With DFT-r2SCAN, we obtain for scandium orthoniobate (ScNbO4) (C2/m) ((001) in-plane biaxial strain of +2.4%) a calculated E_gap of 3.62 eV. Experimentally, ScNbO4 (P2/c) has an optical gap of 4.8 eV (from a fit with excitons, not a Tauc plot, at room temperature, by diffuse reflectance, on a powder). Calculations on Nb4Pd (Fmmm) with PET-OMAD-S (machine-learned potential) (remark: without LO-TO splitting) yield a highest-frequency Γ mode without LO–TO splitting of 205 1/cm. Calculations on dipotassium peroxide (KO) (P63/mmc) with DFT-PBEsol (remark: without LO-TO splitting) yield a highest-frequency Γ mode without LO–TO splitting of 803 1/cm. As measured, KO (Cmce) has a highest zone-centre phonon of 762 cm⁻¹ (powder, Raman). With B3LYP, we obtain for cadmium metavanadate (CdV2O6) (Amm2) a calculated E_gap of 3.67 eV. With SevenNet-0 (machine-learned potential), we obtain for HfAuZn4 (P6/mmm) a C44 of 9.83 GPa, a Poisson's ratio (Hill) of 0.410, an aggregate compressional wave velocity VP of 3.738 km s⁻¹, a polycrystalline shear wave velocity of 1.457 km s⁻¹ and a Debye temperature ΘD from the average sound velocity of 194.1 K. Calculations on Hf2InN (R3m) with mBEEF (remark: doubtful: it includes the strain energy of another functional's geometry) yield a structural energy difference relative to the P63/mmc form of 14.69 meV atom⁻¹. With DFT-HSE06, we obtain for Cd3HgS2Te2 (P3m1) (external pressure of 6 GPa) a V/N of 27.3 Å^3/atom. Calculations on D019 Fe3Ga ((10-10) in-plane biaxial strain of -0.8%) with DFT-PBEsol yield a density of states within about 0.2 eV of the Fermi energy of 0.788 states/eV per atom, a spin polarization near EF of 19.19 %, a largest on-site spin moment of 2.133 Bohr magnetons, a strain-induced change in total energy of 1.324 meV atom⁻¹ and a half-trace of the in-plane stress tensor (compression negative) of -2.325 GPa. When unstrained Fe3Ga (Fm-3m) is measured, the ordered moment is 2.5 μB (for Fe). With B1WC, we obtain for Si2N2O (Cmc21) (+3% biaxial strain in the (001) plane) a calculated Eg^dir of 6.094 eV. With DFT-HSE06, we obtain for TiMoGeC3 (P3m1) (-1.6% biaxial strain in the (0001) plane) a V/N of 12.3 Å^3/atom. Calculations on GaAl6N3As4 (C2/m) with DFT-PBEsol yield a crystallographic density Dx of 4.467 g cm⁻³, a mean distance to the closest neighbouring atom of 2.127 Å, a unit cell dimension a of 13.22 Å, a lattice parameter b of 3.186 Å, a lattice constant c of 10.22 Å and a conventional unit cell angle β of 98.18 °. Calculations on PbCdSn2Se4 (P2/m) (+1.6% (001) biaxial strain, out-of-plane dimension fixed) with DFT-PBEsol yield a strain-induced change in total energy of 5.049 meV atom⁻¹ and a half-trace of the in-plane stress tensor (compression negative) of 1.889 GPa. Calculations on Ag2PbCl4 (C2/m) with DFT-PBEsol yield a lowest ω_opt(Γ) (< 0 if imaginary) of 23.77 1/cm, an average electronic part of the relative permittivity of 4.360 and an orientationally averaged refractive index in the long-wavelength limit of 2.088. Calculations on CsLiMgS2 (C2/m) with DFT-r2SCAN yield a lowest ω_opt(Γ) (< 0 if imaginary) of 43.29 1/cm. Calculations on MgCdBe4Te6 (P3m1) with DFT-r2SCAN yield a crystallographic density Dx of 4.932 g cm⁻³, a mean distance to the closest neighbouring atom of 2.500 Å, a unit cell dimension a of 4.173 Å, a lattice constant c of 20.95 Å and an avg. NN distance at the Be site (4 neighbors) of 2.506 Å. Calculations on Be2SeTe (I-42d) with PET-OMAD-S (machine-learned potential) yield a ΔHf of -0.56 eV per atom. Calculations on CoPd3 (P4/mmm) with DFT-HSE06 yield a magnetic moment of 0.79 μB/atom. In experiments on CoPd3 (phase not stated), the saturation moment per atom is 0.85 μB (extrapolated to 0 K and infinite field, magnetic induction). With r²SCAN0, we obtain for In6NP4As (R3) ((0001) in-plane biaxial strain of -1%) a calculated Eg^dir of 1.384 eV. With PET-OMat-S (machine-learned potential), we obtain for CuNiO2 (C2/m) ((001) in-plane biaxial strain of -0.5%) a strain-induced change in total energy of 0.429 meV atom⁻¹ and a half-trace of the in-plane stress tensor (compression negative) of -1.364 GPa. Calculations on ZrFe3Co2 (Imm2) with MACE-MPA-0 (machine-learned potential) yield a G_Hill of 67.29 GPa, a modulus of elasticity (Hill average) of 178.8 GPa, a max. Γ phonon freq. (computed cell) of 304.5 1/cm, a Poisson's ratio (Hill) of 0.328, an aggregate compressional wave velocity VP of 5.791 km s⁻¹ and a polycrystalline shear wave velocity of 2.927 km s⁻¹. With DFT-PBEsol, we obtain for Cu2Ge (Fm-3m) a ΔHf of 0.14 eV per atom. Calculations on LaLu2In3 (P4/mmm) with DFT-HSE06 yield a C33 of 81.32 GPa, a C44 of 49.66 GPa and a Poisson's ratio (Hill) of 0.285. With DFT-HSE06, we obtain for Y4In3GaSe2 (Pm) (+0.8% strain applied along the [010] axis) a V/N of 25.0 Å^3/atom. With DFT-r2SCAN, we obtain for Lu10CuAu (I4/mmm) a density of states within about 0.4 eV of the Fermi energy of 1.203 states/eV per atom.